Benchmark for NaScCl4 (Pbcn)

### Volume
| source | value | notes |
|---|---|---|
| HSE06 hybrid DFT | 26.43 Å³/atom | calculated |
| r2SCAN meta-GGA | 25.43 Å³/atom | calculated |
| r2SCAN+rVV10 | 24.61 Å³/atom | calculated |
| the RPA on the volume (on PBEsol's orbitals) | 25.02 Å³/atom | calculated |
| expt. | 25.52 Å³/atom | diffraction |